First-principles data

| Crystal | Symmetry | System | Method | Remark | Highest phonon wavenumber at q = 0 (without LO–TO splitting) [cm^-1] | experimental value |
|---|---|---|---|---|---|---|
| MgPb | P4/mmm | +3.6% biaxial strain in the (001) plane, other dimensions held | SevenNet-0 (machine-learned potential) | doubtful: it relaxed to a cell whose proportions differ from the given one's by over 8%; without LO-TO splitting | 111 | - |
| CdZnTe₂ | P4̄m2 | biaxial ε_∥ = +2.4%, (001) plane | DFT (r2SCAN) | without LO-TO splitting | 161 | - |
| Zr2GeSiO8 | Cmm2 | - | DFT (PBE) | without LO-TO splitting | 800 | - |
| rock-salt HfN | Fm-3m | at 10 GPa | DFT (PBE) | without LO-TO splitting | 513 | - |
| 3R-MoS2 | R3m | - | PET-OMat-S+D3(BJ) (machine-learned potential) | without LO-TO splitting | 453 | MoS2 (P63/mmc): highest zone-centre phonon 470 cm⁻¹ (300 K, infrared reflectivity) |
| MgSnO3 | R3c | - | DFT (PBEsol) | without LO-TO splitting | 667 | - |
| alpha-quartz SiO2 | P3221 | - | CHGNet 0.3.0+D3(BJ) (machine-learned potential) | without LO-TO splitting | 1095 | highest zone-centre phonon 1157 cm⁻¹ (1.5 K, infrared reflectivity fit) |
| GaB3N2P2 | P-6m2 | - | DFT (LDA) | without LO-TO splitting | 1140 | - |
| lithium iodide | P6₃mc | - | vdW-DF-cx | without LO-TO splitting | 303 | LiI (Fm-3m): highest zone-centre phonon 144 cm⁻¹ (film, far-infrared transmission) |
| L10 CuNi | P4/mmm | biaxial ε_∥ = +1.5%, (100) plane | DFT (PBE) | without LO-TO splitting | 260 | - |
| SnSiO₄ | Pc | - | DFT (LDA) | without LO-TO splitting | 1073 | - |
| MgZnO2 | Pmn21 | +0.8% biaxial strain in the (001) plane | DFT (PBE) | without LO-TO splitting | 525 | - |